{"formula": "tetragonal Nd₂CuO₄", "sg": "I4/mmm, #139", "case": "ε_biax = -1.5% in the (001) plane", "lab value": "unstrained Nd2CuO4 (I4/mmm): ordered moment = 1.3 μB (for Nd, 0.4 K, neutron diffraction)", "xc": "r²SCAN", "average DOS within approximately ±0.2 eV of the Fermi level [states/eV per atom]": 1.256, "spin polarisation of the electronic states near the Fermi level [%]": 93.82, "largest local magnetic moment (spin contribution) [μB]": 2.819, "energy difference ΔE with respect to the unstrained lattice [meV atom⁻¹]": 7.634, "average in-plane normal stress (+ tensile, − compressive) [GPa]": -6.311}
{"formula": "orthorhombic AgBiI₄", "sg": "Imma, #74", "case": "[100]–[001] shear strain: +1.5%", "xc": "PBE", "remark": "doubtful", "CBM effective mass [mₑ]": 0.41}
{"formula": "rhombohedral GaAlO₃", "sg": "R32, #155", "xc": "LDA", "ΔEf [eV per atom]": -2.86}
{"formula": "tetragonal ZrHfO₄", "sg": "P4/mmm, #123", "xc": "PBE", "mass per unit volume [g/cc]": 8.322, "average nearest-neighbor distance ⟨dNN⟩ [Å]": 2.209, "unit cell dimension a [Å]": 3.611, "cell length c [Å]": 5.107, "avg. NN distance at the Hf site (8 neighbors) [Å]": 2.208}
{"formula": "monoclinic ZrSiO₄", "sg": "C2, #5", "lab value": "ZrSiO4 (I41/amd): volume = 10.97 Å³/atom (diffraction)", "xc": "PBE", "average volume per atom [Å3/atom]": 23.8}
{"formula": "hexagonal CaPd₅", "sg": "P6/mmm, #191", "xc": "LDA", "frequency of the lowest Γ-point optical mode (negative values denote imaginary frequencies) [cm⁻¹]": 50.82}
{"formula": "greenockite (CdS)", "lab value": "band gap = 2.42 eV (hexagonal)", "xc": "HSE06", "calculated bandgap energy [eV]": 2.31}
{"formula": "rhombohedral GaBP₂", "sg": "R3m, #160", "xc": "PBEsol", "frequency of the lowest Γ-point optical mode (negative values denote imaginary frequencies) [cm⁻¹]": 121.1}
{"formula": "tetragonal InSc₂AlN₄", "sg": "P4̄m2, #115", "case": "uniaxially strained by -2.25% along [100]", "xc": "PBE", "average volume per atom [Å3/atom]": 13.8}
{"formula": "rhombohedral Li₅NCl₂", "sg": "R3̄m, #166", "case": "uniaxially strained by +1.5% along [11̄00]", "xc": "PBEsol", "average volume per atom [Å3/atom]": 13.4}
{"formula": "rutile HfO₂", "xc": "PBEsol", "elastic stiffness c11 [GPa]": 284.0, "elastic stiffness c12 [GPa]": 201.7, "elastic stiffness c13 [GPa]": 157.6, "elastic stiffness c44 [GPa]": 106.1}
{"formula": "orthorhombic Na₂NiO₂", "sg": "Immm, #71", "xc": "PBEsol", "unit cell dimension a [Å]": 2.831, "b [Å]": 4.562, "cell length c [Å]": 9.401, "mass per unit volume [g/cc]": 3.738, "average nearest-neighbor distance ⟨dNN⟩ [Å]": 2.048, "minimum distance from Ni to its nearest neighbors [Å]": 1.873}
{"formula": "ZnAl₂O₄ spinel", "case": "uniaxially strained by -0.8% along [001]", "xc": "PBEsol", "calculated direct gap Eg,dir [eV]": 3.872}
{"formula": "trigonal In₂MnGeTe₅", "sg": "P3m1, #156", "xc": "rev-vdW-DF2", "average DOS within approximately ±0.2 eV of the Fermi level [states/eV per atom]": 0.435, "spin polarisation of the electronic states near the Fermi level [%]": 11.33, "largest local magnetic moment (spin contribution) [μB]": 3.890}
{"formula": "rhombohedral GeSi₇", "sg": "R3, #146", "case": "ε_biax = -1.5% in the (0001) plane", "xc": "GFN1-xTB (tight binding)", "average volume per atom [Å3/atom]": 20.1}
{"formula": "tetragonal PtPd₂NiSi₄", "sg": "P4mm, #99", "case": "-3.6% biaxial strain parallel to (001), zero out-of-plane strain", "xc": "PBEsol", "remark": "doubtful: the k-mesh, or the interpolation on it, may be too coarse", "average DOS within approximately ±0.2 eV of the Fermi level [states/eV per atom]": 0.252}
{"formula": "monoclinic InAl₂N₃", "sg": "Cm, #8", "xc": "GLLB-SC", "CBM effective mass [mₑ]": 0.24}
{"formula": "orthorhombic MnFe₂", "sg": "Fmmm, #69", "case": "ε_biax = +0.8% in the (010) plane", "xc": "PET-OMat-S (machine-learned potential)", "average volume per atom [Å3/atom]": 11.3}
{"formula": "tetragonal PrCu₅Fe₄Ge₄", "sg": "I4/mcm, #140", "xc": "PBE", "unit cell dimension a [Å]": 8.183, "cell length c [Å]": 12.00}
{"formula": "trigonal PbZnSSe", "sg": "P3m1, #156", "xc": "PBEsol", "orientationally averaged effective hole mass (harmonic average) [mₑ]": 0.468}
{"formula": "trigonal MoWSSe₃", "sg": "P3m1, #156", "case": "uniaxially strained by +1.5% along [0001]", "xc": "GW (G0W0 from PBE)", "remark": "doubtful: the result may have an error that comes from the set-up or the analysis", "calculated bandgap energy [eV]": 1.21}
{"formula": "orthorhombic Fe₃C₂", "sg": "Pnma, #62", "xc": "PBE", "mass per unit volume [g/cc]": 7.589, "average nearest-neighbor distance ⟨dNN⟩ [Å]": 1.961, "unit cell dimension a [Å]": 5.469, "b [Å]": 2.740, "cell length c [Å]": 11.19, "average Fe-site bond length (first coordination sphere) [Å]": 2.009}
{"formula": "tetragonal Cs₂CaSnBr₆", "sg": "P4/mmm, #123", "case": "pressure: 0.5 GPa", "xc": "PBE", "unit cell dimension a [Å]": 5.798, "cell length c [Å]": 11.60, "mass per unit volume [g/cc]": 3.851, "average nearest-neighbor distance ⟨dNN⟩ [Å]": 3.119, "minimum distance from Sn to its nearest neighbors [Å]": 2.899, "largest Sn–ligand distance in the first coordination shell [Å]": 2.949}
{"formula": "trigonal Ga₃B₃N₄P₂", "sg": "P3m1, #156", "xc": "optB88-vdW", "average DOS within approximately ±0.4 eV of the Fermi level [states/eV per atom]": 0.228}
{"formula": "tetragonal NiAg₂O₄", "sg": "I4₁/a, #88", "xc": "PET-OMAD-S (machine-learned potential)", "Voigt–Reuss–Hill shear modulus [GPa]": 34.93, "Young's modulus (Voigt–Reuss–Hill average) [GPa]": 95.73, "elastic stiffness c11 [GPa]": 236.2, "elastic stiffness c12 [GPa]": 87.81, "elastic stiffness c13 [GPa]": 80.61, "elastic stiffness c33 [GPa]": 159.1}
{"formula": "orthorhombic PtNiGe₂", "sg": "Pmn2₁, #31", "case": "uniaxially strained by +3% along [001]", "xc": "PBEsol", "remark": "doubtful: it includes the strain energy of another functional's geometry", "energy difference ΔE with respect to the unstrained lattice [meV atom⁻¹]": 10.40}
{"formula": "t-Te", "case": "uniaxially strained by +1.2% along [11̄00]", "xc": "PBE", "frequency of the lowest Γ-point optical mode (negative values denote imaginary frequencies) [cm⁻¹]": 80.58}
{"formula": "TaNb3C3", "sg": "R3m", "case": "+1.5% biaxial strain in the (0001) plane", "xc": "MACE-MPA-0 (machine-learned potential)", "average volume per atom [Å3/atom]": 12.7}
{"formula": "tetragonal Pb₂GaSbO₆", "sg": "P4/mmm, #123", "case": "uniaxially strained by +2.25% along [110]", "xc": "PBEsol", "unit cell dimension a [Å]": 3.991, "cell length c [Å]": 7.954, "mass per unit volume [g/cc]": 9.205, "average nearest-neighbor distance ⟨dNN⟩ [Å]": 2.116, "minimum distance from Ga to its nearest neighbors [Å]": 1.995, "largest Ga–ligand distance in the first coordination shell [Å]": 2.016}
{"formula": "Pb2ZrSnO6", "sg": "Pmm2", "case": "+2.4% biaxial strain in the (010) plane", "xc": "PBEsol", "unit cell dimension a [Å]": 4.207, "b [Å]": 8.055, "cell length c [Å]": 4.294, "mass per unit volume [g/cc]": 8.220, "average nearest-neighbor distance ⟨dNN⟩ [Å]": 2.128, "minimum distance from Zr to its nearest neighbors [Å]": 1.977}
{"formula": "monoclinic PtGe₄Se₂Te₃", "sg": "Cm, #8", "xc": "LAK", "average DOS within approximately ±0.2 eV of the Fermi level [states/eV per atom]": 0.499}
{"formula": "hexagonal AgNiZn", "sg": "P6̄2m, #189", "xc": "SevenNet-0 (machine-learned potential)", "remark": "without LO-TO splitting", "highest Γ-point phonon frequency [cm⁻¹]": 248}